Calculated properties

Task: estimate the PBEsol result for YSc2N3 in P-3m1, trigonal (remark: doubtful).
Answer: G_Hill 145.4 GPa, Young's modulus (Voigt–Reuss–Hill average) 349.1 GPa, elastic constant C11 385.6 GPa, elastic constant C12 99.19 GPa, elastic constant C13 95.52 GPa and elastic constant C33 396.4 GPa

Q: What does PET-MAD-S 1.6 (machine-learned potential) give for ordered InP0.25As0.5Sb0.25 in Pm, monoclinic?
A: The G_Hill is 23.48 GPa, the Young's modulus (Voigt–Reuss–Hill average) is 61.50 GPa, the Poisson's ratio νH in the Hill approximation is 0.310, the theoretical Vickers hardness (Hv, empirical model) is 3.545 GPa, the polycrystalline P-wave velocity is 3.970 km/s and the transverse wave speed cT in a polycrystalline solid is 2.084 km/s.

Task: estimate the PET-OMat-S (machine-learned potential) result for ordered Ge2.5Si0.5N4 in F-43m, cubic.
Answer: G_Hill 171.8 GPa, Young's modulus (Voigt–Reuss–Hill average) 409.2 GPa, elastic constant C11 378.4 GPa, elastic constant C12 141.7 GPa, elastic constant C44 220.5 GPa and Poisson's ratio νH in the Hill approximation 0.191

When As (R-3m) is measured, the Young's modulus is 39 GPa.
Q: What does MACE-MPA-0 (machine-learned potential) give for As in Pm-3m?
A: The G_Hill is 43.53 GPa, the Young's modulus (Voigt–Reuss–Hill average) is 111.3 GPa, the elastic constant C11 is 217.2 GPa, the elastic constant C12 is 17.37 GPa, the elastic constant C44 is 23.03 GPa and the Poisson's ratio νH in the Hill approximation is 0.279.

Measurements on Mg (A3, P63/mmc) find a shear modulus of 17.3 GPa (298 K). Measurements on Mg (P63/mmc) find a Young's modulus of 45 GPa (soft) and a Poisson's ratio of 0.291 (293 K, isotropic aggregate).
Task: estimate the MEAM (force field) result for body-centered cubic elemental magnesium.
Answer: G_Hill 18.68 GPa, Young's modulus (Voigt–Reuss–Hill average) 48.06 GPa, E − E(R-3m) 25.75 meV per atom and Poisson's ratio νH in the Hill approximation 0.286

Task: estimate the EAM (force field) result for TiWCu6 in Pmm2, orthorhombic.
Answer: G_Hill 37.32 GPa, Young's modulus (Voigt–Reuss–Hill average) 99.52 GPa, Poisson's ratio νH in the Hill approximation 0.334, polycrystalline P-wave velocity 3.950 km/s, transverse wave speed cT in a polycrystalline solid 1.974 km/s and Debye temperature (elastic) 278.4 K

Task: estimate the PET-OMAD-S (machine-learned potential) result for Pb4SeSTe2 in P4/mmm.
Answer: G_Hill 21.88 GPa, Young's modulus (Voigt–Reuss–Hill average) 56.71 GPa, elastic constant C11 125.7 GPa, elastic constant C12 5.86 GPa, elastic constant C13 7.28 GPa and elastic constant C33 125.1 GPa

Task: estimate the MACE-MPA-0 (machine-learned potential) result for LiMgPtSn in F-43m, cubic.
Answer: G_Hill 34.14 GPa, Young's modulus (Voigt–Reuss–Hill average) 90.14 GPa, elastic constant C11 102.9 GPa, elastic constant C12 73.92 GPa, elastic constant C44 59.79 GPa and Poisson's ratio νH in the Hill approximation 0.320

Task: estimate the MACE-MPA-0 (machine-learned potential) result for YGaN2 in P3m1, trigonal.
Answer: G_Hill 35.28 GPa, Young's modulus (Voigt–Reuss–Hill average) 94.30 GPa, elastic constant C11 136.8 GPa, elastic constant C12 70.27 GPa, elastic constant C13 78.00 GPa and elastic constant C33 139.6 GPa

Q: What does PET-OMat-S (machine-learned potential) give for Ag6InSn in Pmm2, orthorhombic?
A: The G_Hill is 15.06 GPa, the Young's modulus (Voigt–Reuss–Hill average) is 42.16 GPa, the Poisson's ratio νH in the Hill approximation is 0.400, the polycrystalline P-wave velocity is 3.123 km/s, the transverse wave speed cT in a polycrystalline solid is 1.276 km/s and the Debye temperature (elastic) is 159.1 K.

Task: estimate the PBE result for TaNb2Bi3 in Cm, monoclinic (remark: doubtful).
Answer: G_Hill 44.15 GPa, Young's modulus (Voigt–Reuss–Hill average) 116.9 GPa, Poisson's ratio νH in the Hill approximation 0.324, polycrystalline P-wave velocity 3.789 km/s, transverse wave speed cT in a polycrystalline solid 1.933 km/s and Debye temperature (elastic) 225.9 K

Task: estimate the MACE-MPA-0 (machine-learned potential) result for MgB2ZrO6 in R-3, rhombohedral.
Answer: G_Hill 72.45 GPa, Young's modulus (Voigt–Reuss–Hill average) 183.5 GPa, elastic constant C11 288.5 GPa, elastic constant C12 95.28 GPa, elastic constant C13 70.53 GPa and elastic constant C33 173.2 GPa

Task: estimate the SevenNet-l3i5 (machine-learned potential) result for ordered Mg0.5Cd0.5In0.5Ga1.5O4 in R3m, rhombohedral.
Answer: G_Hill 55.61 GPa, Young's modulus (Voigt–Reuss–Hill average) 148.5 GPa, elastic constant C11 231.4 GPa, elastic constant C12 107.0 GPa, elastic constant C13 99.41 GPa and elastic constant C33 276.5 GPa

Q: What does PET-OMat-S (machine-learned potential) give for ZrWMo2N4 in P-3m1, trigonal?
A: The G_Hill is 203.1 GPa, the Young's modulus (Voigt–Reuss–Hill average) is 498.8 GPa, the elastic constant C11 is 498.0 GPa, the elastic constant C12 is 174.3 GPa, the elastic constant C13 is 188.4 GPa and the elastic constant C33 is 680.6 GPa.

Q: What does PBE give for ordered ZnSn0.5Ge0.5O3 in R3, rhombohedral?
A: The G_Hill is 82.12 GPa, the Young's modulus (Voigt–Reuss–Hill average) is 213.7 GPa, the elastic constant C11 is 320.7 GPa, the elastic constant C12 is 142.1 GPa and the elastic constant C13 is 109.4 GPa.

As measured, NaF (Fm-3m) has a shear modulus of 30.7 GPa, a Young's modulus of 77 GPa (cubic, polycrystal, 293 K), a C11 of 97 GPa (NaCl type, single crystal, 300 K), a C12 of 24.3 GPa (300 K) and a C44 of 28.4 GPa (300 K, ultrasonic pulse-echo).
Task: estimate the LDA result for rock-salt sodium fluoride.
Answer: G_Hill 36.95 GPa, Young's modulus (Voigt–Reuss–Hill average) 92.50 GPa, elastic constant C11 135.8 GPa, elastic constant C12 25.25 GPa and elastic constant C44 28.06 GPa

Measurements on InP (F-43m) find a Young's modulus of 86 GPa. Measurements on InP (zincblende, F-43m) find a shear modulus of 36.5 GPa (isotropic polycrystal average).
Task: estimate the PBE+D3 result for InP (indium monophosphide) in R-3m, rhombohedral.
Answer: G_Hill 30.61 GPa, Young's modulus (Voigt–Reuss–Hill average) 77.74 GPa, elastic constant C11 98.70 GPa, elastic constant C12 34.59 GPa and elastic constant C13 25.99 GPa

Q: What does MACE-MPA-0 (machine-learned potential) give for PdPtSi2 in Pmn2_1, orthorhombic?
A: The G_Hill is 64.80 GPa, the Young's modulus (Voigt–Reuss–Hill average) is 171.9 GPa, the Poisson's ratio νH in the Hill approximation is 0.327, the polycrystalline P-wave velocity is 5.036 km/s, the transverse wave speed cT in a polycrystalline solid is 2.554 km/s and the Debye temperature (elastic) is 346.0 K.

Q: What does PBEsol give for KLaTi2O6 in Amm2, orthorhombic (remark: doubtful)?
A: The G_Hill is 88.24 GPa, the Young's modulus (Voigt–Reuss–Hill average) is 224.4 GPa, the Poisson's ratio νH in the Hill approximation is 0.271, the polycrystalline P-wave velocity is 7.343 km/s, the transverse wave speed cT in a polycrystalline solid is 4.113 km/s and the Debye temperature (elastic) is 599.2 K.

Task: estimate the PBEsol result for SnGe2Te3 in P3m1, trigonal.
Answer: G_Hill 31.22 GPa, Young's modulus (Voigt–Reuss–Hill average) 75.11 GPa, elastic constant C11 97.08 GPa, elastic constant C12 18.24 GPa and elastic constant C13 26.63 GPa

Task: estimate the PET-OMat-S (machine-learned potential) result for zinc-blende Si0.5Ge0.5 in F-43m, cubic (under 4 GPa).
Answer: G_Hill 54.09 GPa, Young's modulus (Voigt–Reuss–Hill average) 134.8 GPa, elastic constant C11 140.5 GPa, elastic constant C12 62.66 GPa and elastic constant C44 67.42 GPa

Q: What does EAM (force field) give for MoCo2Al in Fm-3m, cubic?
A: The G_Hill is 34.34 GPa, the Young's modulus (Voigt–Reuss–Hill average) is 95.10 GPa, the elastic constant C11 is 153.2 GPa, the elastic constant C12 is 129.4 GPa, the elastic constant C44 is 67.24 GPa and the Poisson's ratio νH in the Hill approximation is 0.385.

Task: estimate the PBE result for TlCaCl3 (thallium calcium chloride) in Pm-3m, cubic (at the lattice parameters of CsCaCl3).
Answer: G_Hill 10.90 GPa, Young's modulus (Voigt–Reuss–Hill average) 27.77 GPa, elastic constant C11 45.00 GPa, elastic constant C12 8.27 GPa and elastic constant C44 7.57 GPa

Task: estimate the PBEsol result for Ba3Ge2 in P4_32_12, tetragonal.
Answer: G_Hill 16.70 GPa, Young's modulus (Voigt–Reuss–Hill average) 42.71 GPa, elastic constant C11 51.76 GPa, elastic constant C12 18.39 GPa and elastic constant C13 22.29 GPa

Task: estimate the PBEsol result for Ga2AlN3 in Immm, orthorhombic.
Answer: G_Hill 168.6 GPa and Young's modulus (Voigt–Reuss–Hill average) 410.8 GPa

Task: estimate the PET-OMat-S (machine-learned potential) result for MgHgSeTe in Pmm2 (on the lattice of CdHgSeTe).
Answer: G_Hill 13.81 GPa, Young's modulus (Voigt–Reuss–Hill average) 36.13 GPa, Poisson's ratio νH in the Hill approximation 0.308, polycrystalline P-wave velocity 3.048 km/s, transverse wave speed cT in a polycrystalline solid 1.606 km/s and Debye temperature (elastic) 165.9 K

In the lab, CuO (C2/c) shows a shear modulus of 47 GPa (polycrystal, measured elastic data extrapolated to full density) and a Young's modulus of 125 GPa (polycrystal, measured elastic data extrapolated to full density).
Task: estimate the MACE-MPA-0 (machine-learned potential) result for CuO (copper monoxide) in P6_3mc, hexagonal (remark: doubtful: it relaxed to a cell whose proportions differ from the given one's by over 8%).
Answer: G_Hill 9.82 GPa, Young's modulus (Voigt–Reuss–Hill average) 28.76 GPa, elastic constant C11 151.7 GPa, elastic constant C12 145.6 GPa, elastic constant C13 110.5 GPa and elastic constant C33 161.0 GPa

Q: What does LDA give for ordered In0.5Ga0.5Se0.5Te0.5 in P-6m2, hexagonal?
A: The G_Hill is 17.49 GPa, the Young's modulus (Voigt–Reuss–Hill average) is 44.44 GPa, the elastic constant C11 is 75.22 GPa, the elastic constant C12 is 23.97 GPa, the elastic constant C13 is 15.08 GPa and the elastic constant C33 is 44.38 GPa.

Q: What does PBEsol give for Pb2F3Cl in R3m, rhombohedral?
A: The G_Hill is 13.91 GPa, the Young's modulus (Voigt–Reuss–Hill average) is 37.69 GPa, the elastic constant C11 is 68.77 GPa, the elastic constant C12 is 34.12 GPa and the elastic constant C13 is 29.83 GPa.

Task: estimate the MACE-MPA-0 (machine-learned potential) result for Ba2RuSnO6 in P4/mmm.
Answer: G_Hill 74.04 GPa, Young's modulus (Voigt–Reuss–Hill average) 189.2 GPa, elastic constant C11 231.3 GPa, elastic constant C12 99.07 GPa, elastic constant C13 95.94 GPa and elastic constant C33 231.5 GPa

Q: What does MACE-MPA-0 (machine-learned potential) give for GaB2P3 in P3m1, trigonal?
A: The G_Hill is 46.22 GPa, the Young's modulus (Voigt–Reuss–Hill average) is 121.6 GPa, the elastic constant C11 is 160.8 GPa, the elastic constant C12 is 62.77 GPa, the elastic constant C13 is 74.41 GPa and the elastic constant C33 is 273.8 GPa.

Q: What does MACE-MPA-0 (machine-learned potential) give for CoPdGeSi in Pmn2_1, orthorhombic?
A: The G_Hill is 59.50 GPa and the Young's modulus (Voigt–Reuss–Hill average) is 157.3 GPa.